Computed values

- trigonal KInW2O8 [P-3m1], neutral oxygen vacancy defect (1-fold site), simulation box of 36 atoms: CAM-B3LYP (remark: doubtful) calculated widest gap near the Fermi level 6.430 eV
- trigonal Cd8SSe7 [P3m1], neutral selenium vacancy defect (site 1 of 7), simulation box of 48 atoms: DFT-LDA calculated widest gap near the Fermi level 0.616 eV, calculated gap between filled and empty levels 0.616 eV
- tetragonal Ga2Se2Te [I41md], chlorine atom occupying a selenium lattice site, substitution level 1/12: MS0 calculated widest gap near the Fermi level 1.135 eV, calculated gap between filled and empty levels 0.000 eV
- monoclinic CdZn5S5Se [Cm], phosphorus atom occupying a sulfur lattice site (site 1 of 5), substitution level 1/15: HSE calculated widest gap near the Fermi level 2.089 eV, calculated gap between filled and empty levels 0.000 eV
- monoclinic CaFeO2Cl [C2/m]: GW (G0W0@r2SCAN) (remark: not the ground state) calculated widest gap near the Fermi level 3.189 eV, calculated gap between filled and empty levels 3.189 eV
- rhombohedral SrTlSCl [R3m], neutral strontium vacancy defect, simulation box of 28 atoms: HSEsol calculated widest gap near the Fermi level 1.710 eV, calculated gap between filled and empty levels 1.546 eV
- tetragonal Al5NP4 [I-4]: GAM calculated widest gap near the Fermi level 2.132 eV, calculated gap between filled and empty levels 2.132 eV
- trigonal LiSrCrF6 [P312], neutral interstitial hydrogen, simulation box of 27 atoms: HSE (remark: doubtful) calculated widest gap near the Fermi level 3.065 eV
- rutile GeO2, cobalt atom occupying a germanium lattice site, substitution level 1/16: r2SCAN+rVV10 (remark: doubtful) calculated widest gap near the Fermi level 1.103 eV [experiment: undoped GeO2 (rutile, P42/mnm): band gap 4.6 eV (single crystal, spectroscopic ellipsometry)]
- FrCoF3 [P63/mmc]: HSE12s calculated widest gap near the Fermi level 5.420 eV, calculated gap between filled and empty levels 5.420 eV, largest spin moment on one atom 2.792 μB
- monoclinic ZnN6 [C2], neutral nitrogen vacancy defect (site 8 of 8), simulation box of 42 atoms: HISS calculated widest gap near the Fermi level 3.291 eV, calculated gap between filled and empty levels 3.291 eV, net spin moment of the cell 1 μB, largest spin moment on one atom 0.220 μB
- cubic Ba3SiO5 [P-43m]: evGW0@r2SCAN calculated widest gap near the Fermi level 4.446 eV, calculated gap between filled and empty levels 4.446 eV
- tetragonal MgCd2Zn2O5 [I-4m2], mercury atom occupying a zinc lattice site, substitution level 1/10: DD-RSH-CAM calculated widest gap near the Fermi level 2.848 eV, calculated gap between filled and empty levels 2.848 eV
- LN-type ZnSnO3, iridium atom occupying a tin lattice site, substitution level 1/8: DD-RSH-CAM calculated widest gap near the Fermi level 3.451 eV, calculated gap between filled and empty levels 3.451 eV, net spin moment of the cell 1 μB, largest spin moment on one atom 0.682 μB [experiment: undoped ZnSnO3 (R3c): band gap 3.4 eV]
- monoclinic LaLuNb2O8 [P2]: HSE calculated widest gap near the Fermi level 5.027 eV, calculated gap between filled and empty levels 5.027 eV
- alpha-V2O5 [Pmmn], Ni substituting for V, 1 in 8: evGW0@r2SCAN calculated widest gap near the Fermi level 2.642 eV, calculated gap between filled and empty levels 2.642 eV [experiment: undoped V2O5 (Pmmn): band gap 2.3 eV]
- ilmenite-type LiNbO3 [R-3], Bi substituting for Nb, 1 in 8: HSE calculated widest gap near the Fermi level 4.177 eV, calculated gap between filled and empty levels 4.177 eV [experiment: LiNbO3 (R3c): optical gap 3.9 eV (single crystal, 298 K, approximate, absorption edge near 320 nm, undoped, unreduced)]
- tetragonal SiS2, ruthenium atom occupying a silicon lattice site, substitution level 1/8: HSE (remark: doubtful) calculated widest gap near the Fermi level 1.489 eV
- NiO [R-3m], Ca substituting for Ni, 1 in 14: r²SCAN calculated widest gap near the Fermi level 2.180 eV, calculated gap between filled and empty levels 2.180 eV [experiment: undoped NiO (R-3m): band gap 3.5 eV (4 K, optical reflectivity)]
- rhombohedral Na2ScO6I [R-3]: HSE calculated widest gap near the Fermi level 4.416 eV, calculated gap between filled and empty levels 4.416 eV
- tetragonal RbCuO [I4/mmm]: PBEsol0 calculated widest gap near the Fermi level 3.418 eV, calculated gap between filled and empty levels 3.418 eV
- triclinic Mg2Cd2HgS5 [P1]: HSE calculated widest gap near the Fermi level 2.348 eV, calculated gap between filled and empty levels 2.348 eV
- monoclinic Pb5SnTe6 [P2/m], antimony atom occupying a tellurium lattice site (site 2 of 4), substitution level 1/12: HSE calculated widest gap near the Fermi level 0.597 eV, calculated gap between filled and empty levels 0.000 eV
- CsGeO6I [P312], neutral F interstitial, 27-atom cell: HSE calculated widest gap near the Fermi level 3.415 eV, calculated gap between filled and empty levels 0.849 eV, net spin moment of the cell 1 μB, largest spin moment on one atom 0.814 μB
- monoclinic Ge3Si2 [C2/c], neutral native germanium interstitial, simulation box of 50 atoms: HSE calculated widest gap near the Fermi level 0.806 eV, calculated gap between filled and empty levels 0.000 eV [experiment: Si0.4Ge0.6 (alloy, amorphous): optical gap 1.53 eV (film, hydrogenated (about 10 at.% H), E04 gap (absorption 10^4 cm-1), photothermal deflection spectroscopy)]
- NaLiTe [P-62m]: HSE calculated widest gap near the Fermi level 3.079 eV, calculated gap between filled and empty levels 3.079 eV
- BiAsSe3 [R3m]: r2SCAN+rVV10 calculated widest gap near the Fermi level 0.574 eV, calculated gap between filled and empty levels 0.574 eV
- orthorhombic Ga4N3P [Pmn21], neutral nitrogen vacancy defect (site 2 of 2), simulation box of 32 atoms: HSE (remark: doubtful) calculated widest gap near the Fermi level 1.585 eV, net spin moment of the cell 0.000 μB, largest spin moment on one atom 0.000 μB
- orthorhombic La2OS2 [Ibam], nitrogen atom occupying an oxygen lattice site, substitution level 1/6: GW (G0W0@r2SCAN) (remark: doubtful) calculated widest gap near the Fermi level 0.925 eV
- orthorhombic MgB7 [Imma], germanium atom occupying a boron lattice site (site 5 of 5), substitution level 1/56: r²SCAN calculated widest gap near the Fermi level 1.500 eV, calculated gap between filled and empty levels 0.000 eV [experiment: undoped MgB7 (Imma): band gap 1.9 eV (single crystal, UV-vis spectroscopy)]
- chalcopyrite CuAlS2 [I-42d]: r2SCANh calculated widest gap near the Fermi level 3.031 eV, calculated gap between filled and empty levels 3.031 eV [experiment: band gap 3.5 eV (optical absorption and thermoreflectance)]
- half-Heusler TiPtGe [F-43m], vanadium atom occupying a titanium lattice site, substitution level 1/8: OFR2 (remark: doubtful) calculated widest gap near the Fermi level 0.457 eV